Calculated properties

[r²SCAN] Cd4Hg2SSe5 in R3, #146, neutral interstitial F, 24-atom cell, from the pure elements: ΔE_f = -1.79 eV
[r²SCAN] Sr2Ir4ZnSn3 in P-4m2, neutral Ir-on-Sn antisite (4-fold site), 30-atom cell: average outward movement of the atoms coordinating the defect site = -0.108 Å, largest atomic shift in the host crystal = 0.108 Å
[HSE] FePd7 intermetallic in Fm-3m, #225, neutral Pd vacancy (next to 2 Fe and 10 Pd), 32-atom cell: average DOS within approximately ±0.4 eV of the Fermi level = 0.533 states/eV per atom, spin polarization P close to the Fermi level = -67.41 %, total magnetic moment per cell = 24.56 Bohr magnetons, highest spin moment of any atom = 3.868 Bohr magnetons
[BLYP] sodium aluminum silicide NaAlSi in P4/nmm, #129, substitutional Zn on the Si site, 1 in 8: average DOS within approximately ±0.4 eV of the Fermi level = 0.232 states/eV per atom
[SevenNet-0 (machine-learned potential)] barium iron rhodium phosphide BaFeRhP2 in I-4m2, #119: volume per atom = 19.4 Å3/atom
[PET-OMat-S (machine-learned potential)] Fe3Co5Pt intermetallic in Imm2, #44: elastic Debye temperature θ_D = 372.6 K
[LDA] zirconium rhodium germanide ZrRhGe in Pnma, #62, (010) slab, 8.0 Å film: average DOS within approximately ±0.2 eV of the Fermi level = 0.704 states/eV per atom
[HSE] Sn3Ge4C in P3m1, #156, (11-20) slab, 6.1 Å film: computed E_gap = 0.00 eV
[GGA-PBEsol] Sc3NiZn2 intermetallic in P4/mmm, #123: computed E_gap = 0.00 eV
[HSE] monoclinic zinc molybdate, substitutional Hg on the Zn site, 1 in 4 (remark: doubtful: it relaxed to a cell whose proportions differ from the given one's by over 8%): computed largest energy gap near the Fermi level = 3.448 eV, computed electronic gap between occupied and empty levels = 3.448 eV; vs measured: undoped ZnMoO4 (wolframite, P2/c): band gap = 3.22 eV
[HSE] Pd2InAl intermetallic in P4/mmm, #123, (110) slab, 13.0 Å film: computed E_gap = 0.00 eV
[HSE] Fe3Pt2Ni in C2/m, (100) surface, 12.8 Å film: magnetic moment per atom = 1.88 μB/atom
[vdW-DF2] La8Ru3Pt2 intermetallic in P-1, #2, neutral Pt antisite on the La site (next to 2 Pt and 2 Ru), 26-atom cell, from the pure elements (remark: doubtful: it includes the strain energy of another functional's geometry): ΔE_f = 0.34 eV
[r²SCAN+SOC] hafnium zirconium molybdenum nitride HfZr2MoN4 in P3m1, #156, neutral Hf vacancy, 32-atom cell: average DOS within approximately ±0.4 eV of the Fermi level = 0.412 states/eV per atom
[LDA] Ag5In4 in P-1, (001) surface, 8.8 Å film (remark: doubtful: it includes the strain energy of another functional's geometry): specific surface energy = 0.86 J/m2
[HSEsol] cesium lead fluoride CsPb2F5 in I4/mmm, #139, (100) slab, 4.7 Å film (remark: doubtful: the cells may differ in a second way, such as a distortion that only some of them made, so their differences needn't come from the stated change): VBM depth below vacuum = 6.69 eV
[B3LYP] Zr3SSe5 in Cm, #8: computed E_gap = 1.52 eV
[PBEsol+DMFT] L12 Ni3In: maximum dynamically screened moment of a d shell in the paramagnetic state = 0.190 Bohr magnetons, maximum equal-time d-shell moment = 0.998 Bohr magnetons
[GGA-PBEsol] Ni3Fe in P63/mmc: average DOS within approximately ±0.4 eV of the Fermi level = 0.831 states/eV per atom, spin polarization P close to the Fermi level = -53.88 %, highest spin moment of any atom = 2.821 Bohr magnetons; vs measured: Fe0.25Ni0.75 (Pm-3m): ordered moment = 3.1 μB (single crystal, for Fe, 300 K, atomically ordered, neutron scattering)
[LDA] In2GaAs2Sb in P1, #1, substitutional Zn on the Ga site (next to 3 As and 1 Sb), 1 in 6: computed electronic gap between occupied and empty levels = 0.000 eV
[GGA-PBEsol] scandium palladium silicide Sc5Pd4Si6 in C2/m, #12, substitutional Ti on the Sc site (12-fold site), 1 in 10: average DOS within approximately ±0.4 eV of the Fermi level = 0.345 states/eV per atom
[HSE] alpha-PbO2-type manganese(II) fluoride: computed largest energy gap near the Fermi level = 4.864 eV, computed electronic gap between occupied and empty levels = 4.864 eV, highest spin moment of any atom = 4.445 Bohr magnetons; vs measured: MnF2 (P42/mnm): ordered moment = 5.04 μB (for Mn, the spin part alone, by magnetic x-ray diffraction); MnF2 (rutile, P42/mnm): band gap = 9.0 eV
[HSE] Ge3Si4 in R-3m, neutral Ge interstitial, 42-atom cell: computed largest energy gap near the Fermi level = 0.358 eV, computed electronic gap between occupied and empty levels = 0.358 eV
[GGA-PBEsol] niobium indium sulfide NbInS2 in P-6m2, #187, (11-20) slab, 8.2 Å film: average DOS within approximately ±0.2 eV of the Fermi level = 0.453 states/eV per atom